Calculations on monoclinic MgZnSn2Se3Te in No. 8 with MACE-MPA-0 (machine-learned potential) yield a V/N of 29 Å^3/atom.
With HSE06+D3, we obtain for tetragonal OF2 in No. 141 (remark: doubtful: two programs disagree under rVV10) a V/N of 17 Å^3/atom.
With r2SCAN+SOC, we obtain for tetragonal HfTa2Cu in No. 123 a V/N of 17 Å^3/atom.
With PET-MAD-S 1.6 (machine-learned potential), we obtain for tetragonal Na2ZrCl6 in No. 87 a V/N of 27 Å^3/atom.
With GFN1-xTB (tight binding), we obtain for AlInGa4PAs5 in Pmm2 a V/N of 24 Å^3/atom.
With LDA, we obtain for B33 NiTi (biaxially strained by -1.5% in the (001) plane) a V/N of 13 Å^3/atom. As measured, unstrained NiTi (P21/m) has a volume of 13.68 Å³/atom (diffraction).
Calculations on tetragonal SrPd2Si2 in No. 139 with PBEsol yield a V/N of 18 Å^3/atom.
With PBEsol, we obtain for monoclinic La3YTe4F4 in No. 10 a V/N of 26 Å^3/atom.
With OFR2, we obtain for tetragonal Zr3ScAu4 in No. 107 a V/N of 19 Å^3/atom.
Calculations on cubic V6PtGa in No. 200 with r2SCAN+SOC yield a V/N of 14 Å^3/atom.
Calculations on monoclinic La2Ag2O5 in No. 12 (biaxially strained by -3% in the (100) plane) with r2SCAN+D4 yield a V/N of 15 Å^3/atom.
Calculations on monoclinic Na4GaCl5 in No. 12 with PET-MAD-S 1.6 (machine-learned potential) yield a V/N of 23 Å^3/atom.
Calculations on KGaSnS4 in I-4 (+1.5% biaxial strain in the (001) plane) with PET-MAD-S 1.6 (machine-learned potential) yield a V/N of 29 Å^3/atom.
With PET-OMat-S (machine-learned potential), we obtain for orthorhombic W2Ru3PtNi2 in No. 69 a V/N of 14 Å^3/atom.
Calculations on Zr2TiSn in P4/mmm with SevenNet-l3i5 (machine-learned potential) yield a V/N of 21 Å^3/atom.
With PET-OMat-S (machine-learned potential), we obtain for Ba2SnS4 in P21/m a V/N of 31 Å^3/atom. As measured, Ba2SnS4 (Pna21) has a volume of 29.54 Å³/atom (diffraction).
Calculations on tetragonal ErIrSi3 in No. 107 with PBEsol+U yield a V/N of 17 Å^3/atom.
With r²SCAN, we obtain for rhombohedral Ca2Co3Au in No. 166 a V/N of 17 Å^3/atom.
With PBE0-1/3, we obtain for Rh2O3(II)-type In2O3 (biaxially strained by +3% in the (010) plane) a V/N of 13 Å^3/atom. In experiments on unstrained In2O3 (R-3c), the volume is 12.61 Å³/atom (diffraction).
Calculations on BaSiTeO6 in P-6c2 with r²SCAN yield a V/N of 14 Å^3/atom.
Calculations on tetragonal LaZr2Ni in No. 123 with HSE06 yield a V/N of 22 Å^3/atom.
Calculations on cubic LiMgPtSb in No. 216 with N12 yield a V/N of 17 Å^3/atom.
Calculations on trigonal PbSiC in No. 164 with PET-OMat-S (machine-learned potential) yield a V/N of 22 Å^3/atom.
Calculations on tetragonal La2SnPbO2 in No. 99 with PBEsol yield a V/N of 23 Å^3/atom.
Calculations on W3Mo3Al2 in R32 with mBEEF yield a V/N of 15 Å^3/atom.
Calculations on monoclinic Li3TaO4 in No. 12 (biaxially strained by +2% in the (001) plane) with PBEsol yield a V/N of 10 Å^3/atom. As measured, unstrained Li3TaO4 (C2/c) has a volume of 9.43 Å³/atom (293 K, diffraction).
With LDA, we obtain for trigonal Al2Ge in No. 164 a V/N of 19 Å^3/atom.
Calculations on cubic Ca6HfS8 in No. 225 with optB88-vdW yield a V/N of 24 Å^3/atom.
Calculations on tetragonal PbCdSe2 in No. 129 with GAM yield a V/N of 30 Å^3/atom.
Calculations on tetragonal Pd2Cu2InSn in No. 107 with PBEsol yield a V/N of 16 Å^3/atom.
Calculations on tetragonal Cs2K2Mg4SbAs3 in No. 107 with r2SCAN+SOC yield a V/N of 31 Å^3/atom.
With PBEsol, we obtain for monoclinic BaSrBiSbO6 in No. 8 a V/N of 15 Å^3/atom.